First-principles data

r2SCAN+rVV10 gives cubic ScPb2BiO6 [Fm-3m] (on the lattice of ScPb2TaO6) a calculated electronic band gap of 2.65 eV.

PBEsol predicts that cubic carbon (C) [Fd-3m] (+3% uniaxial strain along [001]) has a calculated electronic band gap of 3.59 eV. Experimentally, unstrained C (diamond, Fd-3m) has a band gap of 5.48 eV (0 K).

PBE gives BaSrZrHfO6 [Pmmm] (at 2.5 GPa) a calculated electronic band gap of 3.40 eV.

PBEsol predicts that orthorhombic Ca3CdO4 [Cmmm] (-1% uniaxial strain along [100]) has a calculated electronic band gap of 2.66 eV.

r2SCAN predicts that orthorhombic In2AlPAs2 [Imm2] (+3% shear strain between [010] and [001]) has a calculated electronic band gap of 1.02 eV.

PBE0 predicts that orthorhombic perovskite potassium niobium oxide (remark: doubtful: the cell may not be fully relaxed) has a calculated electronic band gap of 4.07 eV.

LDA predicts that monoclinic W3MoS2Se6 [Pm] (+3% uniaxial strain along [010], other dimensions held) has a calculated electronic band gap of 0.76 eV.

PBEsol gives hexagonal tungsten diarsenide (WAs2) [P6_3/mmc] a calculated electronic band gap of 0.00 eV.

PBEsol predicts that orthorhombic Mg6S3SeTe2 [Pmm2] has a calculated electronic band gap of 1.82 eV.

HSE06+D3(BJ) predicts that hexagonal ScB7N8 [P-6m2] (on the lattice of AlB7N8) has a calculated electronic band gap of 0.00 eV.

PBE0@PBE predicts that cubic potassium fluoride (KF) [Fm-3m] (+0.8% biaxial strain in the (001) plane) has a calculated electronic band gap of 9.10 eV. When unstrained KF (rock-salt, Fm-3m) is measured, the band gap is 11.0 eV (approximate).

HSE06@PBE gives elpasolite caesium silver antimony chloride (+5.4% shear strain between [110] and [001]) a calculated electronic band gap of 2.12 eV.

optB88-vdW gives orthorhombic TaW3S8 [Pmm2] (at 2 GPa) a calculated electronic band gap of 0.00 eV.

GW (G0W0@PBE) gives rhombohedral LiAgTa2O6 [R3] a calculated electronic band gap of 3.76 eV.

HSE06@PBE predicts that monoclinic Ag3SnP7 [P2_1/m] has a calculated electronic band gap of 1.12 eV.

SCAN predicts that monoclinic HfTi2IrSi4 [Pm] (+2.4% biaxial strain in the (001) plane) has a calculated electronic band gap of 0.00 eV.

revTPSS gives A15 trivanadium silicide (+1% biaxial strain in the (111) plane, other dimensions held) a calculated electronic band gap of 0.00 eV. In experiments on unstrained V3Si (Pm-3n), the band gap is 0 eV (a metal, no gap).

PBE+D3(BJ) gives monoclinic RbKH4N2 [Pm] (-1.5% uniaxial strain along [100]) a calculated electronic band gap of 2.34 eV.

r2SCAN predicts that BaMg4La [F-43m] has a calculated electronic band gap of 0.00 eV.

rVV10 predicts that trigonal PtNi2Si6 [P-3m1] (on the lattice of CoNi2Si6) has a calculated electronic band gap of 0.00 eV.

PBEsol predicts that orthorhombic ordered Ta0.25Nb0.75O2 [Cmmm] (-1% uniaxial strain along [001]) has a calculated electronic band gap of 0.00 eV.

HSE06@PBE gives monoclinic Li6S2HI [C2] (+3% biaxial strain in the (001) plane, other dimensions held) a calculated electronic band gap of 4.08 eV.

PBEsol gives monoclinic scandium orthotantalate (ScTaO4) [P2/c] (on the lattice of LuTaO4) a calculated electronic band gap of 3.66 eV.

HSE06@PBE gives orthorhombic CsCdI2Br [Pmmm] (+2.4% uniaxial strain along [010], other dimensions held) a calculated electronic band gap of 2.23 eV.